Computed values

Compound, Space group, Case, Theory, Remark, Result, experiment
lithium hexafluoroplatinate(IV) (Li2PtF6), P4_2/mnm, -, PW91, doubtful, hole conductivity effective mass (directional harmonic mean) 5.053 m₀, -
Sn2HgSeTe2, P3m1, -, AM05, -, density of electronic states g(E) within roughly 0.2 eV on either side of the Fermi level 0.423 states/eV per atom, -
ZrGe2Si3N8, Pm, -, PBEsol, doubtful, hole conductivity effective mass (directional harmonic mean) 1.411 m₀, -
PbBi, R-3m, -, PBE, -, density ρ 10.75 g/cc; average nearest-neighbor distance ⟨dNN⟩ 3.555 Å; cell parameter a 3.555 Å; unit-cell edge length c 17.62 Å; shortest Pb–X distance (X any atom) 3.555 Å, -
Sn2Si4C3Ge3, P3m1, -, rev-vdW-DF2, -, cell parameter a 3.138 Å; unit-cell edge length c 23.48 Å; density ρ 5.009 g/cc; average nearest-neighbor distance ⟨dNN⟩ 2.182 Å, -
SnSeTe, -, sheet, PW91, doubtful, work function Φ 5.09 eV, -
HfW2VN2, P4mm, -, LDA, -, volume 11.7 Å^3/atom, -
olivine-type Mg2SnS4, -, +1.2% uniaxial strain along [010], LDA, -, calculated energy band gap 1.81 eV, "unstrained Mg2SnS4 (orthorhombic, Pnma): band gap = 2.05 eV (approximate)"
TaW2Mo, P2/m, -, rSCAN, -, calculated energy band gap 0.00 eV, -
W7Mo, C2/m, "+2.4% biaxial strain in the (001) plane, other dimensions held", r2SCAN, doubtful, E_strained − E_unstrained 39.03 meV per atom, -
CsLiCdF4, P4/mmm, on the lattice of CsLiCoF4, r2SCAN, -, hole conductivity effective mass (directional harmonic mean) 1.218 m₀, -
Nb2CSi, Pmmn, -, r2SCAN, -, enthalpy of formation -0.38 eV/atom, -
face-centered cubic platinum, -, -, revPBE, -, elastic tensor component C44 58.97 GPa, C44 = 76.5 GPa (fcc)
Zn2Ge, Fd-3m, -, PBEsol, -, enthalpy of formation 0.17 eV/atom, -
Mg3Zn2S5, Immm, -1% uniaxial strain along [010], PBE, -, hole conductivity effective mass (directional harmonic mean) 0.710 m₀; E_strained − E_unstrained 0.655 meV per atom; stress along the uniaxial loading direction (positive for tension) -1.232 GPa, -
RuCoNi2Ge4, Pm, +3% biaxial strain in the (001) plane, PBE, -, density of electronic states g(E) within roughly 0.4 eV on either side of the Fermi level 0.471 states/eV per atom, -
HfTa3Nb2N6, P3m1, -, PBE, -, density of electronic states g(E) within roughly 0.4 eV on either side of the Fermi level 0.381 states/eV per atom, -
iron(II) telluride (FeTe), P4/nmm, on the lattice of FeSe, rev-vdW-DF2, -, magnetization M 0.93 μB/atom, -
TaSbO5, Pm, +3.6% uniaxial strain along [010], GW (G0W0 from PBEsol), -, calculated lowest direct bandgap 2.438 eV, -
SnPtS2Se2, -, "sheet, +0.5% uniaxial strain in its plane, at right angles to a shortest lattice vector", r2SCAN, -, in-plane transverse strain -0.100 %, -
ZrGeSiO6, P2, -, PBE, doubtful, hole conductivity effective mass (directional harmonic mean) 2.689 m₀, -
sulphur (S), P3_121, -, PBEsol, doubtful, cell parameter a 4.436 Å, -
GeSiO4, P-6m2, -, PBEsol, doubtful, volume 19.3 Å^3/atom, -
Cd2As3I, C2/c, +1.5% biaxial strain in the (001) plane, PBEsol, -, hole conductivity effective mass (directional harmonic mean) 0.475 m₀; E_strained − E_unstrained 3.332 meV per atom; average in-plane stress (tensile positive) 1.326 GPa, -
Li2Sr3V4O13, I4/mmm, -, r2SCAN, -, magnetization M 0.09 μB/atom, -
In3GaAs4, Amm2, at 6 GPa, PBE, -, cell parameter a 4.162 Å; lattice parameter b 8.344 Å; unit-cell edge length c 11.80 Å; density ρ 5.787 g/cc; average nearest-neighbor distance ⟨dNN⟩ 2.510 Å, -
α-lithium aluminum oxide, -, +1.2% biaxial strain in the (0001) plane, SevenNet-l3i5 (machine-learned potential), -, volume 8.5 Å^3/atom, "unstrained LiAlO2 (P41212): volume = 10.43 Å³/atom (345 K, diffraction)"
InGaAl2Sb4, Pm, -0.5% uniaxial strain along [001], PBEsol, -, longest Al bond length in the first coordination shell 2.701 Å; average strain perpendicular to the loading direction 0.134 %, -
Bi2FeNiO6, R3, -, PBEsol, -, density of electronic states g(E) within roughly 0.2 eV on either side of the Fermi level 0.487 states/eV per atom; spin polarization near EF -96.90 %; largest local magnetic moment (spin contribution) 1.969 μB, -
Ag3Ga4, I4/mmm, -, LDA, -, density of electronic states g(E) within roughly 0.2 eV on either side of the Fermi level 0.275 states/eV per atom, -
zinc blende ZnS, -, -, PBE, -, shear modulus (VRH average) 32.92 GPa; Hill Young's modulus EH 85.44 GPa; elastic tensor component C11 97.55 GPa; elastic tensor component C12 56.79 GPa; elastic tensor component C44 45.40 GPa, "shear modulus = 31.2 GPa (β), Young's modulus = 74.5 GPa (zinc blende), C11 = 107.9 GPa (cubic, single crystal, 298 K), C12 = 63 GPa (zincblende, 298 K), C44 = 46.13 GPa (β, single crystal)"
hexagonal cadmium telluride, -, at 1 GPa, PBEsol, -, volume 33.6 Å^3/atom, CdTe (F-43m) at ambient pressure: volume = 34.01 Å³/atom (diffraction)